DFT results

Task: estimate the rev-vdW-DF2 result for HfZrSe2Te2 (space group P2/m).
Answer: lattice constant a 6.540 Å, lattice constant b 3.836 Å, lattice constant c 6.626 Å, density 6.829 g/cm³, mean distance to the nearest neighbour 2.749 Å and β of the conventional cell 92.47 °

Q: What does PBE+D3(BJ) give for GaInSSe (space group P3m1)?
A: The lattice constant a is 3.804 Å, the lattice constant c is 16.05 Å, the density is 4.880 g/cm³, the mean distance to the nearest neighbour is 2.512 Å and the mean spacing of the layers is 8.025 Å.

Q: What does GGA-PBE give for Mg substituting for Cr in CrVO3 (space group R32) (1 in 8)?
A: The lattice constant a is 4.938 Å, the lattice constant c is 14.01 Å, the mean distance from the doped site to its 6 nearest neighbours is 2.081 Å and the change in volume per atom is 0.252 %.

Q: What does PBE+D3(BJ) give for MoVS3Te (space group Pm)?
A: The lattice constant a is 5.597 Å, the lattice constant b is 3.212 Å, the lattice constant c is 12.39 Å, the density is 5.524 g/cm³, the mean distance to the nearest neighbour is 2.406 Å and the β of the conventional cell is 90.69 °.

Task: estimate the r²SCAN result for rutile TiO2 (space group P42/mnm).
Answer: lattice constant a 4.602 Å and lattice constant c 2.961 Å
Experimentally, it has a = 4.587, c = 2.954 Å (rutile, low temperature).

Task: estimate the PBE+D3(BJ) result for Ga$_{3}$InSe$_{2}$S$_{2}$ (space group P3m1).
Answer: lattice constant a 3.755 Å and lattice constant c 15.90 Å

Task: estimate the GGA-PBE result for a gallium substitutional on silicon (GaSi) (next to 2 Nb, 5 Si and 3 W) in WNbSi$_{4}$ (space group C2/m) (8.33% Ga-doped).
Answer: lattice constant a 8.743 Å, lattice constant b 3.259 Å, lattice constant c 6.527 Å, mean distance from the doped site to its 10 nearest neighbours 2.694 Å and change in volume per atom 1.170 %

Task: estimate the r²SCAN result for WTa$_{2}$CN$_{2}$ (space group Pm).
Answer: lattice constant a 5.174 Å, lattice constant b 2.889 Å, lattice constant c 5.238 Å, density 14.27 g/cm³, mean distance to the nearest neighbour 2.079 Å and mean distance from W to its 6 nearest neighbours 2.147 Å

Q: What does GGA-PBE give for InScYN$_{3}$ (space group I4mm)?
A: The lattice constant a is 3.344 Å and the lattice constant c is 14.17 Å.

Task: estimate the GGA-PBEsol result for a lanthanum substitutional on yttrium (LaY) in Y$_{2}$O$_{3}$ (space group R$\bar{3}$c) (substituted fraction x = 1/12).
Answer: lattice constant a 5.785 Å, lattice constant c 14.99 Å, mean distance from the doped site to its 6 nearest neighbours 2.414 Å and change in volume per atom 1.466 %

Task: estimate the r²SCAN result for an antimony substitutional on silicon (SbSi) (site 1 of 4) in Sn$_{2}$Si$_{4}$C$_{5}$Ge (space group Cm) (substituted fraction x = 1/12).
Answer: lattice constant a 12.68 Å, lattice constant b 3.411 Å, lattice constant c 8.104 Å, mean distance from the doped site to its 3 nearest neighbours 2.182 Å and change in volume per atom 2.817 %

Q: What does GGA-PBEsol give for a nitrogen substitutional on sulfur (NS) (site 3 of 5) in Hg$_{5}$CdS$_{5}$Se (space group P3m1) (substituted fraction x = 1/15)?
A: The lattice constant a is 4.144 Å, the lattice constant c is 20.46 Å, the mean distance from the doped site to its 4 nearest neighbours is 2.196 Å and the change in volume per atom is -2.414 %.

Task: estimate the GGA-PBE result for AlZr$_{2}$ (space group I4/mcm).
Answer: lattice constant a 6.853 Å and lattice constant c 5.378 Å
Measurements on it find a = 6.854, c = 5.501 Å (powder, X-ray diffraction).

Q: What does GGA-PBE give for an oxygen substitutional on carbon (OC) in Ti$_{2}$CN (space group R$\bar{3}$m) (25% O-doped)?
A: The lattice constant a is 3.034 Å, the lattice constant c is 14.82 Å, the mean distance from the doped site to its 6 nearest neighbours is 2.201 Å and the change in volume per atom is -0.334 %.

Task: estimate the GGA-PBE result for a cadmium substitutional on indium (CdIn) in ordered Ga$_{0.75}$In$_{0.25}$Sb (space group Cm) (substituted fraction x = 1/4).
Answer: lattice constant a 16.62 Å, lattice constant b 4.408 Å, lattice constant c 7.752 Å, mean distance from the doped site to its 4 nearest neighbours 2.789 Å and change in volume per atom -0.455 %

Task: estimate the GGA-PBE result for ordered InGa0.5Al0.5O3 (space group Cm).
Answer: lattice constant a 12.72 Å, lattice constant b 3.223 Å, lattice constant c 6.078 Å, density 5.732 g/cm³, mean distance to the nearest neighbour 1.942 Å and β of the conventional cell 100.9 °